Simulation summary

| formula | symmetry | case | experimental value | method | remark | result |
|---|---|---|---|---|---|---|
| MoPd3 | R-3m | - | - | DFT-r2SCAN | - | shear modulus of elasticity 54 GPa; modulus of elasticity 150 GPa |
| A15 Nb3Rh | - | - | - | r²SCAN, harmonic | - | softest optical mode frequency at the Γ point (r2SCAN, negative for an unstable mode) 110 cm⁻¹; largest vibrational wavenumber at the Brillouin-zone centre (r2SCAN, LO shift omitted) 299 cm⁻¹; lowest wavenumber of the cell-doubling phonons calculated with r2SCAN (negative if imaginary) 79 cm⁻¹; wavenumber of the largest imaginary mode at the r²SCAN level (written as negative, 0 if absent) 0 cm⁻¹; ω_max (r2SCAN) 299 cm⁻¹; r²SCAN mean phonon frequency 165 cm⁻¹ |
| Fe2O2(TeO3) | P21/c | - | - | r²SCAN+U | - | calculated electronic band gap 2.45 eV |
| Cu2ZnSiS4 (copper zinc silicon sulfide) | Pmn21 | gap: HSE06, wavelength: 1550, thickness: 500 | - | r²SCAN+rVV10 with independent particles and HSE06's gap, at long wavelengths | - | n(0) (IPA) 2.50; long-wavelength birefringence in the independent-particle approximation 0.075 |
| Si2SeS | P21/m | - | - | r²SCAN+rVV10 | - | V/N 20.4 A^3/atom |
| AgFeV2O7 | P-1 | temperature: 300, mass of: Ag, mass: 23.0 | - | Boltzmann equation in r²SCAN+U, with Ag's mass set to 23 | - | average frequency-normalised phonon broadening at 300 K from Boltzmann transport in r2SCAN+U with a modified mass for one element 4.43 %; κC/(κP + κC) at T = 300 K (phonon BTE, r2SCAN+U, mass substitution on one element) 31.77 %; relative contribution of four-phonon processes to the scattering of heat-carrying modes at 300 K, from the r²SCAN+U Boltzmann transport equation with the atomic mass of one element modified 26.1 %; mean free path Λ50 at which the normalised cumulative κ_lat reaches 0.5 (r²SCAN+U BTE, one element's mass modified, T = 300 K) 7.3 nm |
| MgIn5S8 | F-43m | (100) face | - | DFT-r2SCAN | - | surface energy γ 0.32 J/m^2 |
| Er4GaTe3 | Cmmm | - | - | r²SCAN, from the optical spectrum | - | ħω_p (Drude) 3.41 eV |
| Cd2TeSe | P-4m2 | - | - | DFT-HSE06 | - | calculated smallest direct gap 1.35 eV |
| O'3-NaNiO2 | C2/m | - | - | Boltzmann equation in r²SCAN+U | without scattering by spins | κ_lat anisotropy (most conductive over least conductive direction) at T = 300 K calculated with r2SCAN+U 3.62; lowest directional κL at 300 K (r²SCAN+U) 8.35 W m-1 K-1; orientation-averaged phonon thermal conductivity at T = 300 K from r²SCAN+U Boltzmann transport calculations 17.29 W m-1 K-1 |
| Sc2GeSe | R-3m | (10-14) face | - | DFT-r2SCAN | - | vacuum work function 4.10 eV |
| K4ZnBi2 | C2221 | - | volume = 40.82 Å³/atom (293 K, diffraction) | r²SCAN+rVV10 | - | V/N 39.8 A^3/atom |
| Cu3In2GaSe6 | C2 | - | - | Boltzmann equation in r²SCAN | - | lattice thermal conductivity anisotropy κ_max/κ_min at 300 K (r2SCAN) 1.07; r2SCAN phonon thermal conductivity κph in the direction of poorest heat conduction at 300 K 5.38 W m-1 K-1; mode-averaged phonon linewidth normalized by frequency at 300 K with the r2SCAN meta-GGA 2.8 %; mean κ_lat at T = 300 K obtained by solving the phonon Boltzmann equation with r2SCAN force constants 5.62 W m-1 K-1 |
| CaNiPd3O8 | R-3m | - | - | DFT-r2SCAN | - | E_form -1.07 eV per atom |
| Ag2HgGeTe3S | Cm | - | - | r²SCANh | - | calculated smallest direct gap 0.76 eV; calculated band gap including spin-orbit coupling 0.65 eV; mass density 6.31 g/cm³; E_compound − E_competing phases 30 meV per atom |
| TiTaSi4 | Amm2 | - | - | DFT-r2SCAN | - | shear modulus of elasticity 99 GPa; modulus of elasticity 243 GPa |
| ScFeGe2 | Pbam | - | - | DFT-r2SCAN | - | shear modulus of elasticity 74 GPa; modulus of elasticity 180 GPa |
| Ba2NiWO6 | Fm-3m | - | volume = 13.11 Å³/atom (diffraction) | r²SCAN, at 300 K with vibrations | - | vibrationally corrected r²SCAN volume at 300 K 13.31 A^3/atom |
| CsHgIn6 | P4/mmm | - | - | r²SCAN, with independent particles | - | Im(ñ) of the film at 365 nm 3.19; Re(ñ) of the film at 365 nm 1.59 |
| InSiTe | R-3m | - | - | DFT-HSE06 | - | calculated smallest direct gap 0.91 eV |
| Mg2HfZr2 | I4/mmm | - | - | derived from Eliashberg theory (on r²SCAN's linear response, with PBEsol's spin-orbit correction) | - | Jd (clean limit) 0.00 MA/cm² |
| CaBi2Se4 | R-3m | (0001) surface | - | r²SCAN+rVV10 | - | surface energy γ 0.14 J/m^2 |
| SnGeTe2 | Pm | (10-1) face | - | r²SCAN+rVV10 | - | surface energy γ 0.38 J/m^2 |
| SrMg2O3 | Immm | - | - | DFT-r2SCAN | - | mass density 4.18 g/cm³; E_compound − E_competing phases 70 meV per atom; atomisation energy per atom 5.19 eV per atom |